Formula & Symmetry & measured & Theory & Refractive index & Birefringence \\
\hline
RbLi2AcF6 & P4/mmm & - & PBEsol, of the electrons alone & 1.614 & 0.022 \\
La3O4Br & P4/mmm & - & r2SCAN, of the electrons alone, at long wavelengths & 2.019 & 0.156 \\
orthorhombic SbAsO$_4$ & #62 & - & r2SCAN, of the electrons alone, at long wavelengths & 1.912 & 0.213 \\
BaAg2S2 & P-3m1 & - & r2SCAN, of the electrons alone, at long wavelengths & 2.535 & 0.025 \\
Rb2Ti6O13 & C2/m & - & HSE06, of the electrons alone, at long wavelengths & 1.844 & 0.378 \\
monoclinic BaSc$_2$Si$_3$O$_{10}$ & #11 & - & r2SCAN, of the electrons alone, at long wavelengths & 1.801 & 0.046 \\
trigonal LiBeSi$_2$P & #156 & - & r2SCAN, of the electrons alone & 3.416 & 0.245 \\
NaLi5As2 & P4/mmm & - & r2SCAN, of the electrons alone, at long wavelengths & 2.670 & 0.002 \\
orthorhombic AlO(CNO) & #59 & - & r2SCAN, of the electrons alone, at long wavelengths & 1.674 & 0.379 \\
CoSiP3 & P21 & - & r2SCAN, of the electrons alone, at long wavelengths & 4.588 & 0.223 \\
monoclinic Na$_3$MoN$_3$ (sodium molybdenum nitride) & #9 & - & r2SCAN, of the electrons alone, at long wavelengths & 2.144 & 0.301 \\
monoclinic Bi$_2$HgSe$_2$Cl$_4$ & #12 & - & PBEsol, of the electrons alone, at long wavelengths & 2.684 & 0.491 \\
triclinic Sc$_{16}$O$_{21}$ (scandium oxide) & #2 & - & r2SCAN, of the electrons alone, at long wavelengths & 2.649 & 0.182 \\
monoclinic Na$_2$TaSbO$_6$ & #14 & - & r2SCAN, of the electrons alone, at long wavelengths & 2.055 & 0.029 \\
CaTa2O6 & Pnma & - & r2SCAN, of the electrons alone, at long wavelengths & 2.134 & 0.182 \\
monoclinic LaBiNb$_2$O$_8$ (lanthanum bismuth niobium oxide) & #3 & - & r2SCAN, of the electrons alone, at long wavelengths & 2.326 & 0.213 \\
hexagonal boron nitride (BN) & #194 & refractive index = 1.8 (hexagonal), size of the birefringence = 0.9 (hexagonal layered (hBN), single crystal, at 250 nm, optically negative, imaging spectroscopic ellipsometry) & r2SCAN, of the electrons alone, at long wavelengths & 1.924 & 0.492 \\
Na2TiO3 & C2/m & - & HSE06, of the electrons alone, at long wavelengths & 1.832 & 0.293 \\
tetragonal AgGaGeSe$_4$ & #82 & - & r2SCAN, of the electrons alone, at long wavelengths & 2.750 & 0.003 \\
tetragonal Sr$_5$Au$_2$O$_8$ (strontium gold oxide) & #139 & - & r2SCAN, of the electrons alone, at long wavelengths & 2.070 & 0.152 \\
orthorhombic ordered Mg$_{0.5}$Cd$_{0.5}$F$_2$ & #36 & - & r2SCAN, of the electrons alone, at long wavelengths & 1.524 & 0.056 \\
monoclinic lithium bisulfide (LiSH) & #9 & - & r2SCAN, of the electrons alone, at long wavelengths & 1.730 & 0.008 \\
orthorhombic AlSnF$_5$ (aluminum tin fluoride) & #71 & - & r2SCAN, of the electrons alone, at long wavelengths & 1.580 & 0.085 \\
α-barium dichromate & - & - & r2SCAN, of the electrons alone, at long wavelengths & 1.823 & 0.084 \\